Computed values

formula, space group, observed, method, computed energy gap [eV]
CoNi3Si4, #11, -, r²SCAN, 0.00
CdAs2, #98, "band gap 1.0 eV (approximate value, crystalline)", HSE, 0.92
TaV5C4, #12, -, r²SCAN, 0.00
Ra8Bi4O17, #8, -, GW (G₀W₀@r²SCAN), 2.27
KPaAs2, #166, -, r²SCAN, 1.32
YAgBi2S5, #12, -, HSE, 1.33
Cu3AsO4, #121, -, HSE06 with spin-orbit coupling, 0.37
BaS3, #113, "BaS3 (P-421m): band gap 2.51 eV (nanostructure, diffuse reflectance)", HSE, 2.47
2H-MoSe2, -, band gap 1.1 eV (layer-type), HSE, 1.47
half-Heusler ScNiBi, F-43m, -, r²SCAN, 0.26
C3N4, #176, -, HSE, 4.87
Ca2GaSbS5, #62, -, DD-r²SCANH with spin-orbit coupling, 2.78
Sr2(O2)F2, #12, -, HSE06+D3, 5.54
Li3PaSe4, #13, -, HSE, 2.26
CeCrN2, #62, -, GGA-PBEsol, 0.00
SrY2Si3O10, #2, -, HSE, 6.82